When F on Te's site in HgCdTe2 in P3m1 (site 1a at 0 0 0.37, in the growth that favours it most) is calculated with r²SCAN+rVV10 with HSE06 band edges (remark: further charges may be stable), the formation energy with Fermi level in mid gap is 1.23 eV.
We ran r²SCAN+rVV10 on Bi2GeS4 (100) in Pnma (S-terminated, with Ge beneath) and found that its surface energy is 0.3 J/m².
We ran r²SCAN with HSE06 band edges on Sr vacancy in SrNb2O4 in Pbcm (in the growth that favours it most) (remark: further charges may be stable) and found that its formation energy with Fermi level in mid gap is -0.72 eV.
We ran r²SCAN on the (001) surface of ErFe2Si2 in I4/mmm (ending in half a plane of Er over Si) and found that its tensile surface stress averaged over directions is 1.8 N/m.
When migration of the barium vacancy in monoclinic barium orthotitanate (ion charge: 2, path: the easiest) is calculated with r²SCAN on a learned potential's paths, the migration barrier is 1.62 eV.
When a sulfur–carbon defect pair (S_C–C_i) in 4H-silicon carbide is calculated with HSE, the binding energy (positive if they attract) (S_C(+2) + C_i(-1) → S_C–C_i(+1)) is 1.14 eV.
Experimentally, ZrMo2O8 (C2/c) has a volume of 13.00 Å³/atom (diffraction). When ZrMo2O8 in C2/m is calculated with r²SCAN+rVV10, the volume is 14 Å³ per atom.
When a tungsten atom occupying a hafnium lattice site (W_Hf) in HZO in Pc (an ordered alloy) is calculated with r²SCAN (remark: some electrons of W_Hf(-6) may be the host's own; W_Hf(-6) may not be converged; the host may rearrange around W_Hf(-6)), the metastable transition level above valence band (-5/-6) is 4.67 eV.
When K on Ba's site in Ba2Si3O8 in P21/c (site 4e at 0.08 0.23 0.11) is calculated with DD-RSH-CAM (remark: further charges may be stable), the transition level above valence band (0/-1) is 2.73 eV and the transition level below conduction band (0/-1) is 6.02 eV.
When MoMgLa2O6 (1-11) in P-1 (terminated by 2 O, with O beneath, from the bulk band edges) is calculated with r²SCAN+U, the electron affinity is 3.2 eV.
When RhNi2Fe (100) in P4/mmm (FeNi-terminated, with NiRh beneath and, on the other side, NiRh-terminated, with FeNi beneath) is calculated with r²SCAN, the mean surface energy is 2.54 J/m² and the mean tensile surface stress averaged over directions is 2.5 N/m.
When N on O's site in CaY2ZrO6 in R3 (site 9b at 0.01 0.37 0.78, in the growth that favours it most) is calculated with r²SCAN with HSE06 band edges, the formation energy with Fermi level at valence band top (charge +3) is -2.67 eV, the formation energy with Fermi level at valence band top (charge +2) is -1.35 eV, the formation energy with Fermi level at valence band top (charge 0) is 2.22 eV and the formation energy with Fermi level at valence band top (charge -1) is 4.56 eV.
We ran r²SCAN on a dilute yttrium atom occupying a molybdenum lattice site (Y_Mo) in dimolybdenum nitride in I4_1/amd and found that its heat of solution at saturation is 2.03 eV and its change of volume is 8.5 Å³ per solute atom.
We ran r²SCAN with HSE06 band edges on N on O's site in SnB4O7 in Pmn21 (site 4b at 0.22 0.87 0.27) (remark: further charges may be stable) and found that its zero phonon line (electron capture at charge 0) is 3.66 eV, its relaxation energy (electron capture at charge 0) is 1.24 eV, its mean phonon energy (electron capture at charge 0) is 112 meV, its classical barrier to nonradiative capture (electron capture at charge 0) is 1.19 eV, its emission peak if radiative (electron capture at charge 0) is 2.43 eV and its emission width at 300 K (electron capture at charge 0) is 0.89 eV.
We ran r²SCAN+rVV10 on the (0001) surface of 2H-MoSe2 in P63/mmc (ending in Se over Mo) and found that its outer atoms move out from slab middle (Se) is 0.01 Å.
We ran r²SCAN on Zr5CN4 (10-11) in R-3m (terminated by half a layer of Zr, with N, Zr, N, Zr and C beneath) and found that its tensile surface stress averaged over directions is -0.7 N/m.
When a nitrogen atom occupying a tellurium lattice site (N_Te) in tellurantimony (antimony(III) telluride) (site 6c at 0 0 0.21, in the growth that favours it most) is calculated with r²SCAN+rVV10 with HSE06 band edges, the formation energy with Fermi level at valence band top (charge 0) is 2.78 eV and the formation energy with Fermi level at valence band top (charge -1) is 2.78 eV.
We ran HSE on the (010) surface of ScInS3 in Cmc21 (ending in S over InS, from the bulk band edges) and found that its ionization potential is 6.9 eV.
When CdHgSe2 (100) in Pmn2_1 (CdHgSe2-terminated, with CdHgSe2 beneath, from the bulk band edges) is calculated with r²SCAN+rVV10, the ionization potential is 5.6 eV.
When ZrSe2 in P-6m2 (layer: kind 3 of 3) is calculated with r²SCAN+rVV10, the exfoliation energy is 16.7 meV/Å², the exfoliation energy is 67 meV/atom, the exfoliation energy from a better stacking is 17.8 meV/Å² and the layer ionisation energy is 5.98 eV.
We ran r²SCAN on the (11-20) surface of La3FeAlS7 in P63 (ending in La over La) and found that its outer atoms move out from slab middle (La) is -0.39 Å.
We ran r²SCAN with HSE06 band edges on Na vacancy in NaBS2O8 in P2/c (remark: further charges may be stable) and found that its transition level above valence band (0/-1) is 2.22 eV and its transition level below conduction band (0/-1) is 6.03 eV.
When L21 InAg2Y (111) (terminated by half a layer of In, with Ag beneath) is calculated with r²SCAN, the outer atoms move out from slab middle (In) is -0.27 Å.
When MnYBa3S6 (10-11) in R-3c (S-terminated, with Mn beneath and, on the other side, S-terminated, with Ba beneath) is calculated with r²SCAN+rVV10, the mean surface energy is 0.81 J/m² and the mean tensile surface stress averaged over directions is 0.4 N/m.
We ran r²SCAN+rVV10 with HSE06 band edges on a silicon vacancy defect (Vac_Si) in Ba2SiSe4 in P2_1/m (in the growth that favours it most) and found that its formation energy with Fermi level at valence band top (charge +2) is 0.26 eV, its formation energy with Fermi level at valence band top (charge +1) is 0.65 eV, its formation energy with Fermi level at valence band top (charge 0) is 1.50 eV, its formation energy with Fermi level at valence band top (charge -1) is 2.99 eV, its formation energy with Fermi level at valence band top (charge -2) is 4.19 eV and its formation energy with Fermi level at valence band top (charge -3) is 6.47 eV.
We ran r²SCAN on ZnPdGd (0001) in P-62m (Gd3Pd-terminated, with Pd2Zn3 beneath and, on the other side, Pd2Zn3-terminated, with Gd3Pd beneath) and found that its mean surface energy is 1.27 J/m² and its mean tensile surface stress averaged over directions is 0.8 N/m.
When interstitial Li in Bi2O3 in P21/c (in the growth that favours it most) is calculated with r²SCAN with HSE06 band edges (remark: further charges may be stable), the formation energy with Fermi level in mid gap is 0.51 eV.
When Mg4NiO6H2 in P-3m1 is calculated with r²SCAN+U+rVV10, the layer net moment is 2 μB per formula unit, the layer thickness between outermost nuclei is 13.61 Å, the layer strain when freed is 0.0 %, the layer spacing in the crystal is 14.47 Å and the shortest contact between layers is 1.92 Å.
When IrRu7O16 (011) in Immm (terminated by half a layer of Ru, with O, RuO2, O, Ru, O, RuO2, O, Ru, O and IrO2 beneath and, on the other side, terminated by half a layer of Ru, with O, RuO2, O, Ru, O and IrO2 beneath) is calculated with r²SCAN, the mean surface energy is 1.93 J/m² and the mean tensile surface stress averaged over directions is -0.3 N/m.
When a carbon–cadmium defect pair (C_P–Cd_In) in ZB indium phosphide is calculated with HSE (remark: C_P–Cd_In can rearrange into a lower defect), the metastable transition level above valence band (+1/0) is 0.17 eV and the metastable transition level below conduction band (+1/0) is 1.18 eV.
We ran r²SCAN+rVV10 with HSE06 band edges on a tellurium vacancy defect (Vac_Te) in CaTe2 in Pa-3 (in the growth that favours it most) (remark: further charges may be stable) and found that its formation energy with Fermi level in mid gap is 0.88 eV.
When magnesium antimonate (101) in P4_2/mnm (terminated by half a layer of O, with half a layer of Mg, half a layer of O and O beneath) is calculated with r²SCAN, the outer atoms move out from slab middle (O) is 0.07 Å.